First-principles data

formula	space group	case	theory	remark	result	measured
PtNiSi2	Pmc21	(010) surface, 5.7 Å film	DFT (LDA)	-	mean distance to the nearest neighbour 2.277 Å; distance between the film's outermost nuclei 4.439 Å; shortest distance between two atoms 2.251 Å	-
B1 LiCl	-	(001) face, thickness t = 7.7 Å	hybrid DFT (HSE06)	-	theoretical smallest direct gap 7.045 eV	bulk LiCl (Fm-3m): band gap = 9.4 eV
monoclinic Mg2C2O3Se3	C2	fluorine at the oxygen position (3-fold site), 1 out of 9	HSE06@PBE	doubtful	theoretical widest gap near the Fermi level 1.964 eV	-
trigonal MoTaS3Te	P3m1	neutral tantalum vacancy, 24-atom supercell, elemental reference states	r2SCAN+rVV10	doubtful: it includes the strain energy of another functional's geometry	defect formation energy 5.8 eV	-
Mo2S3Se	Pm	sheet, 1 layer	HSE06@PBE	doubtful	electron affinity 3.5 eV	-
rhombohedral ZnAgLi6	R-3m	neutral antisite silver on the zinc sublattice, 32-atom supercell	r2SCAN+SOC	-	density of states within about 0.4 eV of the Fermi level 0.378 states/eV per atom	-
monoclinic Si6C3SnGe2	Cm	-	MACE-MPA-0 (machine-learned potential)	-	energy of formation 0.3 eV per atom	-
tetragonal WO3	P4/nmm	neutral oxygen vacancy (next to 2 W), 32-atom supercell	DFT-PBEsol	-	mean outward shift of the defect site's first shell of neighbours 0.161 Å; largest shift of a host atom 0.173 Å	-